First-principles data

| compound | symmetry | case | method | remark | result | measured |
|---|---|---|---|---|---|---|
| trigonal GaInNSb | P3m1, #156 | (0001) plane strained biaxially by -3%, remaining dimensions unchanged | LAK | doubtful | ⟨vF⟩ 4.935 10⁵ m/s | - |
| L21 AlCo2Fe | - | lattice parameters set to Co2FeSi values | WC | - | ⟨vF⟩ 5.965 10⁵ m/s; largest atomic spin magnetic moment 2.664 μB | CoFe0.5Al0.5 (Pm-3m): ordered moment 2.68 μB (film, 10 nm, for Fe, 300 K, XMCD sum rules) |
| Ti2SeS | Imm2 | +0.75% biaxial strain in the (100) plane | GGA-PBE | - | ⟨vF⟩ 2.158 10⁵ m/s; E_strained − E_unstrained 1.400 meV atom⁻¹; average in-plane normal stress (+ tensile, − compressive) 1.963 GPa | - |
| tetragonal GaNiZn2 | P4/mmm, #123 | (001) plane strained biaxially by +1.5%, remaining dimensions unchanged | GGA-PBEsol | doubtful | ⟨vF⟩ 6.595 10⁵ m/s | - |
| B2 CoHf | - | - | SCAN | not the ground state | ⟨vF⟩ 6.024 10⁵ m/s | - |
| BaPtGe | P-6m2 | on the lattice of BaPtSb | TPSS | doubtful | ⟨vF⟩ 3.500 10⁵ m/s | - |
| orthorhombic AlMo | Cmmm, #65 | - | r²SCAN | doubtful | ⟨vF⟩ 7.206 10⁵ m/s | - |
| B1 SZn | - | - | DFT-LDA | - | ⟨vF⟩ 4.045 10⁵ m/s | - |
| trigonal BiFSn | P3m1, #156 | - | DFT-LDA | doubtful | ⟨vF⟩ 6.592 10⁵ m/s | - |
| AuCu3-type YTl3 | Pm-3m | - | GGA-PBEsol | doubtful | ⟨vF⟩ 7.340 10⁵ m/s | - |
| delta-NNb | - | - | PW91 | - | ⟨vF⟩ 8.778 10⁵ m/s | - |
| B2 AgCd | - | lattice parameters set to MgAg values | LAK | doubtful | ⟨vF⟩ 15.03 10⁵ m/s | - |
| hcp Au | - | ε_biax = +0.8% in the (11-20) plane | PBEsol+SOC | - | ⟨vF⟩ 11.38 10⁵ m/s | - |
| orthorhombic La3Sc | Imm2, #44 | under uniaxial strain of -2.4% in the [010] direction | BLYP | - | ⟨vF⟩ 1.961 10⁵ m/s; E_strained − E_unstrained 3.297 meV atom⁻¹; uniaxial normal stress (compression negative) -1.117 GPa | - |
| AgNiPdSn | P3m1 | - | revPBE | - | ⟨vF⟩ 3.482 10⁵ m/s | - |
| rhombohedral AsBGaSb | R3m, #160 | - | GGA-PBEsol | - | ⟨vF⟩ 9.107 10⁵ m/s | - |
| L10 CuNi | P4/mmm, #123 | - | GGA-PBE | - | ⟨vF⟩ 2.810 10⁵ m/s | - |
| hexagonal AlP2 | P6/mmm, #191 | - | GGA-PBE | - | ⟨vF⟩ 11.30 10⁵ m/s; isotropically averaged Drude plasma energy 10.57 eV; intraband plasma frequency ωp (E ∥ ab) 11.60 eV; c-axis Drude plasma frequency 8.110 eV; direction-averaged ρλ 5.771 10⁻¹⁶ Ω m²; basal-plane ρλ 4.950 10⁻¹⁶ Ω m² | - |
| tetragonal GaSb | P4/mmm, #123 | - | GGA-PBEsol | doubtful | ⟨vF⟩ 10.85 10⁵ m/s | - |
| cubic Cu3Ni | Pm-3m, #221 | lattice parameters set to PtCu3 values | GGA-PBEsol | - | ⟨vF⟩ 3.871 10⁵ m/s; largest atomic spin magnetic moment 0.000 μB | - |
| alpha-Ti | P63/mmc | +1% uniaxial strain along [1-100] | r²SCAN | doubtful | ⟨vF⟩ 2.945 10⁵ m/s | - |
| hexagonal NV | P6_3/mmc, #194 | - | r2SCAN+rVV10 | doubtful | ⟨vF⟩ 2.564 10⁵ m/s | - |
| trigonal Ge2PbSi | P3m1, #156 | ε_biax = -1.5% in the (0001) plane | r²SCAN | doubtful | ⟨vF⟩ 4.723 10⁵ m/s | - |
| ZrTiGe2 | R-3m | +1.6% uniaxial strain along [0001], other dimensions held | revTPSS | doubtful | ⟨vF⟩ 3.802 10⁵ m/s | - |